{"formula": "HfSnO4", "sg": "Pmma", "case": "-4.5% biaxial strain in the (100) plane, other dimensions held", "xc": "GGA-PBEsol", "mh* (harmonic average over directions) [m_e]": 3.521, "energy difference ΔE with respect to the unstrained lattice [meV atom⁻¹]": 75.50, "average in-plane normal stress (+ tensile, − compressive) [GPa]": -14.35}
{"formula": "FePt2Co", "sg": "R-3m", "xc": "SCAN", "net magnetization [μB per atom]": 1.36}
{"formula": "Zn4S3Se", "sg": "P3m1", "case": "-2% uniaxial strain along [11-20]", "xc": "GGA-PBEsol", "volume [Å^3/atom]": 19.8}
{"formula": "Ta3Nb5N8", "sg": "P3m1", "case": "-1.6% biaxial strain in the (0001) plane", "xc": "r²SCAN", "lattice constant a [angstrom]": 2.901, "unit cell dimension c [angstrom]": 23.19, "volumetric mass density [g/cm³]": 11.00, "mean NN distance [angstrom]": 2.212, "minimum first-shell coordination distance d_min of Ta [angstrom]": 2.208, "maximum distance from Ta to its first-shell neighbors [angstrom]": 2.217}
{"formula": "SnTlIn2Ti12", "sg": "P-6m2", "case": "+0.75% uniaxial strain along [0001]", "xc": "PW91", "N(E) within ~0.4 eV of EF [states/eV per atom]": 1.215}
{"formula": "Ag2CuAl", "sg": "P3m1", "case": "+1.6% uniaxial strain along [11-20]", "xc": "PET-MAD-S 1.6 (machine-learned potential)", "energy difference ΔE with respect to the unstrained lattice [meV atom⁻¹]": 1.187, "applied uniaxial stress (σ > 0 for tension) [GPa]": 1.468}
{"formula": "NbHfO4", "sg": "P2_1/m", "xc": "r²SCAN", "N(E) within ~0.4 eV of EF [states/eV per atom]": 0.339}
{"formula": "In3Ga2AlN6", "sg": "Cm", "xc": "PBE+D3", "remark": "doubtful: it includes the strain energy of another functional's geometry", "ΔHf [eV/atom]": -0.46}
{"formula": "cinnabar-type mercury telluride", "case": "+0.5% biaxial strain in the (0001) plane", "xc": "GW (G0W0@PBE)", "calculated Eg (direct) [eV]": 1.303, "experiment": "unstrained HgTe (F-43m): band gap 0.0 eV (300 K)"}
{"formula": "MoTiC", "sg": "P3m1", "case": "-2.4% biaxial strain in the (10-10) plane", "xc": "GGA-PBE", "N(E) within ~0.2 eV of EF [states/eV per atom]": 0.581, "Fermi-surface average of vF [10⁵ m/s]": 2.400, "energy difference ΔE with respect to the unstrained lattice [meV atom⁻¹]": 17.39, "average in-plane normal stress (+ tensile, − compressive) [GPa]": -9.715}
{"formula": "1T-titanium diselenide", "xc": "DFT-LDA", "lowest zone-centre optic mode frequency (negative when imaginary) [cm^-1]": 143.4}
{"formula": "TaVO4", "sg": "Cmc2_1", "case": "at 10 GPa", "xc": "LDA+U", "net magnetization [μB per atom]": 0.33}
{"formula": "ferroselite (iron diselenide)", "xc": "GGA-PBEsol", "lattice constant a [angstrom]": 4.725, "b lattice parameter [angstrom]": 5.694, "unit cell dimension c [angstrom]": 3.549, "volumetric mass density [g/cm³]": 7.436, "mean NN distance [angstrom]": 2.330, "experiment": "a = 4.8, b = 5.782, c = 3.583 Å (diffraction, on the paper's own axes), density 7.134 g/cm³ (ferroselite, 298 K, X-ray cell volume)"}
{"formula": "YGe2SbTe5", "sg": "P3m1", "case": "+1.5% biaxial strain in the (0001) plane", "xc": "HSE06@PBE", "calculated Eg (direct) [eV]": 0.771}
{"formula": "Ni2CoGe6", "sg": "I4/mmm", "case": "on the lattice of CoNi2Si6", "xc": "GGA-PBEsol", "mean NN distance [angstrom]": 2.313, "d_avg (Ge site to first-shell neighbours) [angstrom]": 2.499}
{"formula": "h-scandium nitride", "case": "-2% uniaxial strain along [0001]", "xc": "WC", "remark": "doubtful: it includes the strain energy of another functional's geometry", "energy difference ΔE with respect to the unstrained lattice [meV atom⁻¹]": 6.341}
{"formula": "zirconium silicate", "sg": "P6_3mc", "case": "+3% biaxial strain in the (0001) plane", "xc": "SevenNet-0 (machine-learned potential)", "volume [Å^3/atom]": 24.5, "experiment": "unstrained ZrSiO4 (I41/amd): volume 10.97 Å³/atom (diffraction)"}
{"formula": "InScO3", "sg": "I4/mcm", "xc": "DFT-LDA", "ΔHf [eV/atom]": -2.42}
{"formula": "ZnCd2Se3", "sg": "I-4m2", "xc": "Stillinger-Weber (force field)", "volume [Å^3/atom]": 25.9}
{"formula": "Ni2AgCoGe4", "sg": "Pm", "xc": "GGA-PBEsol", "volume [Å^3/atom]": 14.1}
{"formula": "AlIn2Sc2N5", "sg": "C2/m", "xc": "r²SCAN", "mh* (harmonic average over directions) [m_e]": 0.722}
{"formula": "PtNi2GaAl2", "sg": "Cmmm", "xc": "WC", "Fermi-level density of states [states/eV per atom]": 0.377}
{"formula": "SrMgS2", "sg": "R-3m", "xc": "PET-MAD-S 1.6 (machine-learned potential)", "lowest zone-centre optic mode frequency (negative when imaginary) [cm^-1]": 136.5}
{"formula": "VScCa2O6", "sg": "I4/m", "case": "-1% biaxial strain in the (001) plane", "xc": "GGA-PBE", "remark": "doubtful", "mh* (harmonic average over directions) [m_e]": 0.735}